DFT results

Crystal & Symmetry & System & Method & Result & experiment \\
\hline
trigonal V2LaCs3O8 & P-3m1, No. 164 & - & r2SCAN+rVV10 & modulus of rigidity (G) 19 GPa; Young's modulus (Y) 51 GPa & - \\
tetragonal HgLi2S2 & I4/mmm, No. 139 & - & r²SCAN & cell volume per atom 26.5 Å³/atom & - \\
cubic ZnNiAs & F-43m, No. 216 & - & r²SCAN & modulus of rigidity (G) 30 GPa; Young's modulus (Y) 82 GPa & - \\
tetragonal Be4NiFeMn2 & P4/mmm, No. 123 & - & r²SCAN & cell volume per atom 9.6 Å³/atom & - \\
trigonal Nb7Si2O11 & P-3m1, No. 164 & - & GGA-PBEsol & mass density 6.60 g/cc; density of states at the Fermi energy 0.20 per eV per atom & - \\
tetragonal Zr3O4S2 & I4/mmm, No. 139 & - & HSE & calculated smallest direct gap 2.51 eV & - \\
cubic Cr2MnSe4 & Fd-3m, No. 227 & - & r²SCAN & mass density 5.21 g/cc; decomposition energy ΔEd (compound minus competing phases) -36 meV per atom; cohesive energy 3.80 eV per atom & - \\
CaMgBe2Se4 & I-4 & - & HSE & ΔHf -1.22 eV per atom & - \\
monoclinic P2Te3 & Cm, No. 8 & - & r2SCAN+D4 & ΔHf 0.17 eV per atom & - \\
WC-type vanadium(III) nitride & - & - & r²SCAN & mass density 6.36 g/cc; cohesive energy 6.09 eV per atom; density of states at the Fermi energy 0.102 per eV per atom & VN (Fm-3m): cohesive energy 293 kcal/mol; VN (rock-salt (B1), Fm-3m): density 6.13 g/cm³ (theoretical density from lattice constant) \\
cubic SnNi4Y & F-43m, No. 216 & - & r²SCAN & cell volume per atom 14.3 Å³/atom & - \\
orthorhombic BaAl2O4 (barium aluminum oxide) & Ama2, No. 40 & (100)-oriented surface & r²SCAN & E_vac − E_VBM (semilocal DFT) 5.89 eV; semilocal EA 1.22 eV & - \\
NiAs-type CoS & P63/mmc & - & r²SCAN & ΔHf -0.37 eV per atom & formation enthalpy -85 kJ/mol (298 K) \\
tetragonal NaEuMo2O8 (sodium europium double molybdate) & I-4, No. 82 & - & GGA-PBEsol & f-electron excitation energy to the unoccupied bands in the Hubbard-I approximation 8.1 eV & - \\
hexagonal KVF3 (potassium vanadium trifluoride) & P63/mmc, No. 194 & - & r²SCAN & cell volume per atom 15.8 Å³/atom & KVF3 (Pm-3m): volume 14.10 Å³/atom (diffraction) \\
CeIrCuGe2 & P4/nmm & - & GGA-PBE & mass density 9.83 g/cc; decomposition energy ΔEd (compound minus competing phases) 6 meV per atom; cohesive energy 5.17 eV per atom; density of states at the Fermi energy 0.79 per eV per atom & - \\
CuInSnS4 & Imma & shells: Cu 3d S 3p & PBE-1/2 on Cu 3d and S 3p & difference between the minimum direct gap and the fundamental gap in PBE-1/2 applied to Cu 3d and S 3p 0.07 eV & - \\
hexagonal MnOHCl & P63mc, No. 186 & - & r2SCAN+U & maximum atomic magnetic moment μ_max 4.26 Bohr magnetons; spontaneous magnetization 0.00 T; FM stabilisation energy against the most favourable competing order -2 meV per magnetic atom & - \\
tetragonal Lu2CI2 & P-4m2, No. 115 & - & r2SCAN+rVV10 & ΔHf -0.81 eV per atom & - \\
tetragonal Bi2Ni2ZrMg & P-4m2, No. 115 & - & r²SCAN & mass density 8.97 g/cc; cohesive energy 3.95 eV per atom; density of states at the Fermi energy 0.017 per eV per atom & - \\
tetragonal Mn2LuSi2C & P4/mmm, No. 123 & - & r²SCAN & calculated E_gap 0.00 eV & - \\
rhombohedral MgLuBC2 & R3m, No. 160 & - & r²SCAN & mass density 5.81 g/cc; decomposition energy ΔEd (compound minus competing phases) 185 meV per atom; cohesive energy 5.69 eV per atom & - \\
hexagonal HgTe (mercury(II) telluride) & P63/mmc, No. 194 & - & r2SCAN+D4 & ΔHf -0.03 eV per atom & HgTe (F-43m): formation enthalpy -33.9 kJ/mol (298 K) \\
orthorhombic AlOI (aluminum oxide iodide) & Pca21, No. 29 & - & r2SCAN+D4 & ΔHf -2.12 eV per atom & - \\